## rhombohedral Al2S3 [R-3c, #167], (10-11)-oriented surface, thickness t = 7.5 Å
GGA-PBEsol results
electron affinity: 4.2 eV

## orthorhombic Sb2S3 [Pnma, #62], atomically thin sheet, layer count 1
PBE+D3(BJ) results
electron affinity: 4.2 eV

## Mg4SSe3 [P-6m2], (11-20) surface, 4.5 Å film
DFT-LDA results
electron affinity: 3.6 eV

## rhombohedral GeSb2Te4 [R3m, #160], atomically thin sheet, layer count 1
HSE results
remark: doubtful
electron affinity: 4.1 eV

## antifluorite Li2Te, (110)-oriented surface, thickness t = 11.5 Å
r2SCAN+D3(BJ) results
electron affinity: 2.3 eV

## trigonal GaAl2Sb3 [P3m1, #156], (11-20)-oriented surface, thickness t = 6.5 Å
r2SCAN+rVV10 results
electron affinity: 4.9 eV

## orthorhombic SiO2 [Pna21, #33], (100)-oriented surface, thickness t = 5.1 Å
GGA-PBEsol results
electron affinity: 2.8 eV
experiment: SiO2 (amorphous): electron affinity = 0.9 eV (300 K, approximate)

## HfOTe [P3m1], (11-20) surface, 3.5 Å film
GGA-PBEsol results
electron affinity: 3.9 eV

## β-BaZn2As2 [I4/mmm, #139], (101)-oriented surface, thickness t = 3.9 Å
GGA-PBEsol results
electron affinity: 3.4 eV

## tetragonal zircon BiVO4, (110)-oriented surface, thickness t = 5.2 Å
r²SCAN results
electron affinity: 4.4 eV

## trigonal Al6SbP2As3 [P31m, #157], (10-10)-oriented surface, thickness t = 12.0 Å
GGA-PBE results
electron affinity: 3.8 eV

## InGaSe2 [P-3m1], sheet, 3 layers
DFT-LDA results
remark: doubtful
electron affinity: 5.0 eV

## rhombohedral GeBiSbTe4 [R3m, #160], atomically thin sheet, number of layers: 2
r2SCAN+rVV10 results
remark: doubtful
electron affinity: 4.1 eV

## trigonal InGaN2 [P3m1, #156], (11-20)-oriented surface, thickness t = 10.1 Å
vdW-DF2 results
electron affinity: 4.9 eV

## GaN, (10-10)-oriented surface, thickness t = 5.5 Å
GGA-PBEsol results
electron affinity: 3.9 eV
experiment: electron affinity = 4.06 eV ((10-10) face, scanning tunnelling spectroscopy in vacuum)

## tetragonal In3Ga2As5 [I-4m2, #119], (100)-oriented surface, thickness t = 8.5 Å
DFT-LDA results
electron affinity: 4.2 eV

## monoclinic In3GaSb4 [Cm, #8], (010)-oriented surface, thickness t = 9.2 Å
vdW-DF-cx results
electron affinity: 3.8 eV

## orthorhombic MgZn2Se3 [Imm2, #44], (010)-oriented surface, thickness t = 6.1 Å
GGA-PBEsol results
electron affinity: 4.0 eV

## TaNbWSe4S2 [Cm], sheet, 2 layers
DFT-LDA results
remark: doubtful
electron affinity: 5.8 eV

## CuPt-ordered Ga2PAs [R3m], (11-20) surface, 8.0 Å film
DFT-LDA results
electron affinity: 4.1 eV

## GeSc2Se2Te2 [Imm2], (010) surface, 8.5 Å film
GGA-PBEsol results
electron affinity: 4.2 eV

## trigonal Mg2Cd2Se3Te [P3m1, #156], (11-20)-oriented surface, thickness t = 8.8 Å
GGA-PBE results
electron affinity: 4.0 eV

## tetragonal Na3AsS4 [P-421c, #114], (001)-oriented surface, thickness t = 10.8 Å
rev-vdW-DF2 results
electron affinity: 4.4 eV

## 3C-SiC [F-43m, #216], (110)-oriented surface, 9.3 Å slab, dangling bonds saturated with H
r²SCAN results
electron affinity: 2.9 eV